First-principles data

Li$_{2}$TiN$_{2}$ (Ibca, orthorhombic), neutral nitrogen vacancy, N-rich chemical potentials | r2SCAN meta-GGA | ΔE$_{f}$: 4.11 eV
Cs8PdI6 (Fm-3m), neutral I vacancy, I-rich | r2SCAN+rVV10 | ΔE$_{f}$: 3.66 eV
YFe11B (P4/nmm) | r2SCAN meta-GGA | net spin moment: 2.14 μB per atom
La4Cu2O (I4/mmm) | r2SCAN meta-GGA | E$_{form}$: -0.93 eV per atom
In$_{2}$(TeO$_{3}$)$_{3}$ (P6$_{3}$/m, hexagonal) | r2SCAN, harmonic | frequency of the lowest-lying optic mode at the Brillouin-zone centre (r²SCAN, imaginary taken as negative): 64 cm⁻¹ | maximum Γ-point phonon frequency ω$_{max}$ (r²SCAN, no non-analytic term correction): 860 cm⁻¹ | r2SCAN frequency of the softest cell-doubling mode (imaginary shown as negative): 27 cm⁻¹ | r2SCAN most negative phonon frequency (0 if no imaginary modes): 0 cm⁻¹ | maximum phonon wavenumber at the r2SCAN level: 862 cm⁻¹ | average phonon frequency ⟨ω⟩ calculated with r2SCAN: 335 cm⁻¹
La$_{7}$Cu$_{6}$RhO$_{21}$ (P-1, triclinic), neutral copper vacancy, Cu-rich chemical potentials | r2SCAN meta-GGA | ΔE$_{f}$: 2.79 eV
Ca$_{3}$Mg$_{2}$As$_{3}$ (11-20) surface (P6$_{3}$/mcm, hexagonal) | r2SCAN+rVV10 | γ$_{surf}$: 0.66 J/m²
La$_{10}$Mg$_{5}$Ga$_{2}$Ge$_{3}$O$_{29}$ (P1, triclinic) | r2SCAN+U | E$_{form}$: -3.19 eV per atom
Li$_{3}$FeAl$_{2}$O$_{6}$ (P4$_{3}$2$_{1}$2, tetragonal) | r2SCAN+U | theoretical smallest valence-to-conduction band separation at the same k-point: 3.98 eV
CuScHf$_{3}$Ge$_{4}$Se$_{12}$ (P2$_{1}$, monoclinic) | r2SCAN+D4 | mass density: 5.90 g/cm3 | energy relative to competing phases: 30 meV atom⁻¹
kesterite-type CZGeS | r2SCAN meta-GGA | G-modulus: 38 GPa | E: 98 GPa
B$_{3}$As$_{2}$P (Imm2, orthorhombic) | HSE06+D3 | average volume per atom: 12.5 Å^3/atom
silver indium ditelluride (AgInTe$_{2}$) (Pna2$_{1}$, orthorhombic) | r2SCAN+rVV10 | net spin moment: 0.00 μB per atom
ordered In$_{0.25}$Al$_{0.75}$Sb (Pmn2$_{1}$, orthorhombic) | r2SCAN+rVV10 | average volume per atom: 30.4 Å^3/atom
W2Pt2C (P-3m1), (0001) surface | r2SCAN meta-GGA | E$_{vac}$ − E$_{F}$: 4.80 eV
Ba$_{4}$ScZr$_{2}$TaO$_{12}$ (I4/mmm, tetragonal), elements: metals | r2SCAN meta-GGA | lowest antisite pair formation energy: -0.07 eV
BaTa18Mo16As4 (P4/mmm) | r2SCAN+rVV10 | mass density: 12.58 g/cm3 | energy relative to competing phases: 25 meV atom⁻¹ | atomisation energy per atom: 6.99 eV per atom | D(E$_{F}$): 0.54 per eV per atom
tetragonal SrTiO3 (I4/mcm) | r2SCAN+U+rVV10 | E$_{form}$: -3.48 eV per atom [measured: SrTiO3 (Pm-3m): formation enthalpy = -1672.4 kJ/mol (298 K)]
Ag$_{6}$(TeO$_{6}$)(O$_{2}$) (R-3, rhombohedral) | r2SCAN meta-GGA | mass density: 7.20 g/cm3 | energy relative to competing phases: 42 meV atom⁻¹ | atomisation energy per atom: 3.19 eV per atom
tetragonal tungsten bronze sodium barium niobate (P4bm, tetragonal) | HSE06 hybrid DFT | theoretical band gap: 4.13 eV [measured: NaBa2Nb5O15 (Cmm2): band gap = 3.47 eV (single crystal, indirect, undoped polydomain crystal, grown from Na-poor composition, optical absorption)]
titanium(IV) oxide (TiO$_{2}$) (Cmce, orthorhombic) | r2SCAN meta-GGA | average volume per atom: 11.9 Å^3/atom [measured: TiO2 (P42/mnm): volume = 10.41 Å³/atom (diffraction)]
Pt$_{3}$Au (P-3m1, trigonal) | r2SCAN meta-GGA (remark: the magnetic order is undecided) | net spin moment: 0.18 μB per atom
Cu$_{2}$SiO$_{3}$ (103) surface (P2$_{1}$2$_{1}$2$_{1}$, orthorhombic) | r2SCAN meta-GGA | γ$_{surf}$: 0.84 J/m²
LaNi$_{4}$Ru (131) surface (Cmmm, orthorhombic) | r2SCAN meta-GGA | γ$_{surf}$: 1.85 J/m²